Simulation summary

the intermetallic MoAl12(001) surface (Im-3, No. 204) (11.3 Å film) was studied in optB88-vdW, where its electron work function equals 4.09 eV.
Within DFT-r2SCAN, the (010) surface of titanium molybdenum sulfide (TiMo2S4) (C2/m, No. 12) (6.3 Å film) is found to have an electron work function of 4.73 eV.
The (100) surface of IrNiGe2 (Pmn21) (5.4 Å film) was studied in DFT-PBE, where its electron work function equals 4.65 eV.
A neutral Se-on-Bi antisite (site 1 of 3) in a sheet of Bi3SbSeTe5 (20-atom cell) was studied in PBEsol+D3(BJ) (remark: doubtful), where its electron work function equals 4.99 eV.
Within DFT-r2SCAN, the intermetallic Ir2Al9(001) surface (P21/c, No. 14) (4.4 Å film) is found to have an electron work function of 4.50 eV.
Within DFT-PBE, the intermetallic Ti3Nb(100) surface (I4/mmm, No. 139) (8.0 Å film) is found to have an electron work function of 4.04 eV.
the MoTaCN(11-20) surface (P-6m2, No. 187) (10.8 Å film) was studied in DFT-r2SCAN, where its electron work function equals 3.29 eV.
Within optB88-vdW, a neutral Sb-on-Ge antisite in a sheet of GeSb2Se2Te2 (28-atom cell) (remark: doubtful) is found to have an electron work function of 5.21 eV.
Within DFT-PBE, the (101) surface of PdSi (P4/nmm) (11.3 Å film) is found to have an electron work function of 4.68 eV.
the AlBP2(010) surface (Cm, No. 8) (8.3 Å film) was studied in DFT-PBE, where its electron work function equals 4.93 eV.
Within DFT-r2SCAN, a (101) film of barium zinc arsenide (BaZn2As2) (about 12 Å thick (on the ordered crystal's own axes), with Bi for the outermost As) is found to have an electron work function of 3.69 eV.
Within DFT-PBE, a (100) film of intermetallic PtZnAl4 (about 9 Å thick, with Ga for the outermost Al) is found to have an electron work function of 3.91 eV.
Within vdW-DF, the (11-20) surface of hafnium zirconium nitride (HfZr3N4) (P-6m2, No. 187) (6.3 Å film) is found to have an electron work function of 3.21 eV.
the intermetallic La3Y(0001) surface (P63/mmc, No. 194) (12.0 Å film) was studied in DFT-PBE, where its electron work function equals 3.21 eV.
Within DFT-PBEsol, a (10-10) film of SrIn2 (about 9 Å thick, with Hg for the outermost In) is found to have an electron work function of 4.00 eV.
A sheet of WCSe (Pmn21, No. 31) (1 layer) was studied in DFT (LDA), where its electron work function equals 4.69 eV.
Within r²SCAN+rVV10, the (010) surface of vanadium tungsten silicide (VW3Si8) (Immm, No. 71) (7.9 Å film) is found to have an electron work function of 4.57 eV.
Within DFT-PBEsol, the β-Ag2Te(001) surface (P21/c, No. 14) (3.8 Å film) (remark: doubtful) is found to have an electron work function of 3.76 eV.
A sheet of SnZrHf2Se4Te3S was studied in DFT-r2SCAN (remark: doubtful), where its electron work function equals 5.56 eV.
Within DFT-r2SCAN, the Sn2SSe(11-20) surface (R-3m, No. 166) (10.5 Å film) is found to have an electron work function of 4.22 eV.
Within DFT-PBEsol, the Nb(110) surface (9.3 Å film) is found to have an electron work function of 4.59 eV. Experiment gives it a work function of 4.63 eV ((110) face).
the GeCSi6(010) surface (Cm, No. 8) (5.5 Å film) was studied in DFT (LDA) (remark: doubtful: the cells may differ in a second way, such as a distortion that only some of them made, so their differences needn't come from the stated change), where its electron work function equals 5.00 eV.
A sheet of TaSnS4 was studied in WC, where its electron work function equals 5.50 eV.
Within RPBE, the intermetallic CoCu5(001) surface (P2/m, No. 10) (6.2 Å film) is found to have an electron work function of 4.67 eV.
the intermetallic CoTi(110) surface (Pm-3m, No. 221) (12.5 Å film) was studied in DFT-PBEsol (remark: doubtful), where its electron work function equals 4.16 eV.
The (10-10) surface of zirconium tantalum boride (ZrTaB2) (R-3m, No. 166) (3.9 Å film) was studied in DFT-PBE, where its electron work function equals 3.84 eV.
the SnZnAsSb(11-20) surface (R3m, No. 160) (6.4 Å film) was studied in BLYP, where its electron work function equals 4.59 eV.
A sheet of Zn3SiSe (P3m1) (3 layers) was studied in r²SCAN+D3(BJ) (remark: doubtful), where its electron work function equals 4.72 eV.
The (100) surface of titanium iridium oxide (TiIrO4) (Cmmm, No. 65) (9.5 Å film) was studied in r²SCAN+D3(BJ)-ATM, where its electron work function equals 5.99 eV.
Within DFT-PBEsol, the (010) surface of orthorhombic PtSi (Pnma) (7.3 Å film) is found to have an electron work function of 4.89 eV. As measured, PtSi (Pnma) has a work function of 5.4 eV (300 K).
Within DFT-PBEsol, the (001) surface of Co2P (Pnma) (6.5 Å film) is found to have an electron work function of 4.96 eV.
The (100) surface of tin antimonide (SnSb) (Pmna, No. 53) (6.0 Å film) was studied in DFT-PBEsol, where its electron work function equals 3.81 eV.